Simulation summary

[HSE06] CaH₄Mg₃N₄ (space group P2): volume = 10.5 Å³ per atom
[r2SCAN] Ag₂BeBrI₃ (space group Cm): volume = 34.1 Å³ per atom
[r2SCAN] CrFeHf₂Mn₂ (space group C2/m) (remark: doubtful): volume = 15.2 Å³ per atom
[HSE06] CoGeIrSi (space group Pmn2₁): volume = 13.3 Å³ per atom
[r²SCAN+D3(BJ)] PtNiTe4 (space group P2/m): volume = 23.7 Å³ per atom
[PBEsol] GaSbSn (space group P3̄m1), +1.5% uniaxial strain parallel to [11̄00]: volume = 31.1 Å³ per atom
[r²SCAN+SOC] NbCu2Al3 (space group P4/mmm): volume = 14.1 Å³ per atom
[MS-B86bl] CoNiCu2 (space group I-4m2): volume = 11.1 Å³ per atom
[PBEsol] Cl₆Pb₂RbTl (space group R3): volume = 33.3 Å³ per atom
[HSE06] C₆N₆Na₂OsZn (space group Fm3̄m): volume = 18.7 Å³ per atom
[HSE06+D3(BJ)] CuYTe2 (space group R3m): volume = 30.7 Å³ per atom
[r2SCAN] CuSbSn (space group Pmn2₁): volume = 22.7 Å³ per atom
[HSE06] Al3BP4 (space group Pmm2): volume = 18.1 Å³ per atom
[PET-OMat-S (machine-learned potential)] CaGePtSi₂ (space group I4mm): volume = 18.8 Å³ per atom
[r²SCAN+SOC] NbAu3 (space group P4/nmm): volume = 17.6 Å³ per atom
[optB86b-vdW] Ir (space group R-3m): volume = 14.4 Å³ per atom [observed: Ir (Fm-3m): volume = 14.15 Å³/atom (diffraction)]